When AgPbTeF (P4/nmm, No. 129) (pressure: 3 GPa) is calculated with GGA-PBEsol, the average volume per atom is 21 Å3/atom.
When omega-phase Nb (+3% uniaxial strain parallel to [1-100]) is calculated with r²SCAN+rVV10, the average volume per atom is 19 Å3/atom. Experiment gives unstrained Nb (Im-3m) a volume of 18.56 Å³/atom (diffraction).
When ZrNbCGa (P-3m1, No. 164) is calculated with PET-MAD-S 1.6 (machine-learned potential), the average volume per atom is 16 Å3/atom.
When Ba2SeH2 (P-3m1, No. 164) (pressure: 2 GPa) is calculated with mBEEF, the average volume per atom is 27 Å3/atom.
We ran r2SCAN meta-GGA on Mg3CdO4 (Pmm2) and found that its average volume per atom is 12 Å3/atom.
When La4RuZn (Cmmm, No. 65) is calculated with r2SCAN meta-GGA, the average volume per atom is 35 Å3/atom.
We ran GGA-PBEsol on tetragonal PbTiO3 (P4mm) (-3.6% uniaxial strain along [100]) and found that its average volume per atom is 13 Å3/atom. Experiment gives unstrained PbTiO3 (P4mm) a volume of 12.62 Å³/atom (298 K, diffraction).
We ran OFR2 on SnSiO4 (Cmmm, No. 65) and found that its average volume per atom is 10 Å3/atom.
When TiNb2VN4 (Pmm2, No. 25) is calculated with PET-OMAD-S (machine-learned potential), the average volume per atom is 10 Å3/atom.
When SnGe3O8 (R-3) is calculated with PET-OMat-S (machine-learned potential), the average volume per atom is 10 Å3/atom.
We ran DFT-LDA on Li2ZnSi (F-43m, No. 216) and found that its average volume per atom is 13 Å3/atom. Experimentally, Li2ZnSi (P-3m1) has a volume of 16.06 Å³/atom (diffraction).
We ran GGA-PBEsol on ZrNbGa2Sb2 (P4mm) and found that its average volume per atom is 20 Å3/atom.
We ran PET-OMAD-S (machine-learned potential) on stannite Cu2CdGeSe4 (I-42m) (-3.6% biaxial strain in the (001) plane) and found that its average volume per atom is 22 Å3/atom.
When MnP-type PtGe ((100) in-plane biaxial strain of +0.75%) is calculated with HSE12s+SOC, the average volume per atom is 16 Å3/atom. When unstrained PtGe (Pnma) is measured, the volume is 16.14 Å³/atom (diffraction).
When HfCuGa (P-6m2, No. 187) is calculated with HSE06 hybrid DFT, the average volume per atom is 16 Å3/atom.
When Fe3PdP (Pm-3m, No. 221) is calculated with MS-PBEl, the average volume per atom is 15 Å3/atom.